Calculated properties

| Compound | Symmetry | System | Functional | Remark | Result | lab value |
|---|---|---|---|---|---|---|
| Br3Cs2I3Pb2 | Cmmm, #65 | - | PBEsol | - | lattice parameter a 12.21 angstrom; b 12.60 angstrom; unit-cell edge length c 5.836 angstrom; volumetric mass density 4.814 g/cm3; nearest-neighbor distance averaged over all atoms 3.162 angstrom; shortest Br–X distance (X in the first shell) 2.941 angstrom | - |
| MgO7Zn6 | C2/m, #12 | [010] axis strained uniaxially by -1.2% | PBEsol | - | volume 9.7 Å³ per atom | - |
| potassium hexafluoromanganate (K2MnF6) | Fm-3m, #225 | - | MACE-MPA-0 (machine-learned potential) | - | volume 16.6 Å³ per atom | - |
| alpha-sodium metaaluminate | R-3m, #166 | uniaxial [1-100] strain of +1%, laterally clamped | PBEsol | doubtful | hole conductivity effective mass (directional harmonic mean) 2.192 mₑ | - |
| fluorite titania | - | - | GW (G₀W₀@PBE) | - | theoretical band-gap energy 2.31 eV | TiO2 (anatase, I41/amd): band gap 3.2 eV |
| YTaO4 | P-4m2 | - | PBE | without LO-TO splitting | highest phonon wavenumber at q = 0 (without LO–TO splitting) 654 cm-1 | YTaO4 (C2/c): highest zone-centre phonon 825 cm⁻¹ (powder, Raman at room temperature) |
| AsGa2InP2 | I-4m2, #119 | - | PBEsol | - | VRH shear modulus G 41.60 GPa; E_VRH 104.8 GPa; single-crystal elastic constant C11 135.3 GPa; single-crystal elastic constant C12 27.77 GPa; single-crystal elastic constant C13 53.90 GPa | - |
| C2Sc3Tl2V3 | P-4m2, #115 | +0.5% (110) biaxial strain | PET-OMat-S (machine-learned potential) | - | strain energy E_s 0.591 meV atom⁻¹; average in-plane stress (tensile positive) 1.153 GPa | - |
| BiCuLi2 | Fm-3m, #225 | pressure: 16 GPa | WC | - | near-Fermi-level density of states (DOS, window half-width ≈ 0.2 eV) 0.279 states/eV per atom; avg. Fermi velocity v_F 8.328 10⁵ m/s | - |
| titanium mononitride (TiN) | - | -1.5% (110) biaxial strain | LDA | - | volumetric mass density 5.761 g/cm3; nearest-neighbor distance averaged over all atoms 2.057 angstrom; shortest N–X distance (X in the first shell) 2.057 angstrom; maximum distance from N to its first-shell neighbors 2.082 angstrom; (110) out-of-plane strain 0.930 % | unstrained TiN (Fm-3m): density 5.43 g/cm³ (theoretical density) |
| Ga3N4Y | Pm-3m, #221 | at the lattice parameters of ScGa3N4 | PBE | doubtful | ν_VRH 0.277; longitudinal acoustic velocity (polycrystalline average) 7.860 km s⁻¹ | - |
| 6H-cadmium(II) iodide | P3m1, #156 | - | r2SCAN+D4 | doubtful: it includes the strain energy of another functional's geometry | formation energy -0.94 eV per atom | CdI2 (hexagonal): formation enthalpy -203.3 kJ/mol (298 K) |
| titanium monosilicide (TiSi) | Cmmm, #65 | -0.8% (010) biaxial strain | PBE | without LO-TO splitting | highest phonon wavenumber at q = 0 (without LO–TO splitting) 361 cm-1 | - |
| InAl2Bi3 | P3m1 | - | PBE | without LO-TO splitting | highest phonon wavenumber at q = 0 (without LO–TO splitting) 273 cm-1 | - |
| NbS2Se2Ta | - | nanosheet, +0.8% in-plane biaxial strain | LDA | - | nearest-neighbor distance averaged over all atoms 2.490 angstrom; thickness d from the bottommost to the topmost atom 3.379 angstrom; shortest Se–X distance (X in the first shell) 2.575 angstrom; maximum distance from Se to its first-shell neighbors 2.583 angstrom | - |
| Cd8S5Se3 | P3m1 | - | WC | - | CBM effective mass 0.09 mₑ | - |
| ZrWMo2S8 | Pmm2 | +2% uniaxial strain along [100], other dimensions held | optB88-vdW | doubtful: the average over energy may be far from the value at the Fermi level itself, and can even change the other way | near-Fermi-level density of states (DOS, window half-width ≈ 0.4 eV) 0.312 states/eV per atom | - |
| Ni3Pt | C2/m, #12 | [010] axis strained uniaxially by +2% | PBE | - | net magnetic moment μ 0.57 μB per atom | unstrained Ni0.75Pt0.25 (alloy): saturation moment per atom 0.44 μB |
| MgCd2ZnS4 | P3m1 | - | PET-OMat-S (machine-learned potential) | without LO-TO splitting | highest phonon wavenumber at q = 0 (without LO–TO splitting) 355 cm-1 | - |
| InGaAl2P4 | R3m | -1% biaxial strain in the (0001) plane | PBEsol | - | lowest ω_opt(Γ) (< 0 if imaginary) 50.61 cm-1 | - |
| Ge4Se3Te | R3m, #160 | [0001] axis strained uniaxially by +3.6% | PBE | - | axial stress under uniaxial loading (tensile positive) 0.701 GPa | - |
| Co2PdPt | Pmmm, #47 | +0.75% (001) biaxial strain | PET-OMat-S (machine-learned potential) | - | average in-plane stress (tensile positive) 2.602 GPa | - |
| Fe4Ni3 | Immm | - | PBEsol | - | net magnetic moment μ 1.72 μB per atom | - |
| BeF4KNa | P6_3, #173 | - | PBEsol | - | volume 15.4 Å³ per atom | - |